HSE06 gives Tc2LaKO6 [Pmma, no. 51] a band gap by HSE06 of 2.75 eV.
HSE06 predicts that Nb2MnSr3O9 [P-3m1, no. 164] has a band gap by HSE06 of 2.36 eV.
HSE06 gives tungsten(IV) oxydichloride [P4_2/mcm, no. 132] a band gap by HSE06 of 0.37 eV.
HSE06 predicts that Co2Cs3O5 [P1, no. 1] has a band gap by HSE06 of 2.64 eV.
HSE06 gives MnCuRbF6 [P-1, no. 2] a band gap by HSE06 of 3.27 eV.
HSE06 gives Co3SeO9H5 [Cm, no. 8] a band gap by HSE06 of 3.61 eV.
HSE06 gives Sr2FeRhO6 [P4/mmm] a band gap by HSE06 of 0.00 eV.
HSE06 gives ordered Cs0.5Na2.5P [P3m1, no. 156] a band gap by HSE06 of 0.56 eV.
Experimentally, YMnO3 (P63cm) has an optical gap of 1.35 eV (powder, absorption edge). HSE06 predicts that yttrium manganate [P2_1/m, no. 11] has a band gap by HSE06 of 3.15 eV.
HSE06 predicts that EuHfB2O6 [R-3, no. 148] has a band gap by HSE06 of 3.33 eV.
HSE06 predicts that Ga2EuH8 [P-1, no. 2] has a band gap by HSE06 of 2.74 eV.
HSE06 predicts that Mn4Ca5O10 [C2, no. 5] has a band gap by HSE06 of 2.39 eV.
HSE06 predicts that TiFe2O6 [P312, no. 149] has a band gap by HSE06 of 2.10 eV.
HSE06 gives CoCa2SiO6 [P2_1/c, no. 14] a band gap by HSE06 of 2.05 eV.
Experimentally, SrTiO3 (I4/mcm) has a band gap of 3.22 eV (perovskite, single crystal, 8 K, photoluminescence). HSE06 predicts that tetragonal strontium titanium trioxide [I4/mcm, no. 140] has a band gap by HSE06 of 3.39 eV.
HSE06 gives AlFe3Co2O8 [R3m, no. 160] a band gap by HSE06 of 1.76 eV.
HSE06 gives manganic fluoride [P2_1/c, no. 14] a band gap by HSE06 of 2.29 eV.
HSE06 predicts that VMn2F6 [R3, no. 146] has a band gap by HSE06 of 2.75 eV.
HSE06 gives Co2F7 [P-1] a band gap by HSE06 of 2.34 eV.
Experimentally, Fe2Sr2O5 (Ima2) has a band gap of 2.0 eV (film, optical transmission edge). HSE06 gives Fe2Sr2O5 [Pmmm, no. 47] a band gap by HSE06 of 0.00 eV.
HSE06 predicts that cubic double perovskite OsBa2NaO6 has a band gap by HSE06 of 1.10 eV.
HSE06 gives Bi4AgMn4Na3 [I4mm, no. 107] a band gap by HSE06 of 0.00 eV.
HSE06 gives Cs2Co2O5 [R-3m] a band gap by HSE06 of 3.00 eV.
HSE06 gives EuMgC2O6 [R-3, no. 148] a band gap by HSE06 of 3.33 eV.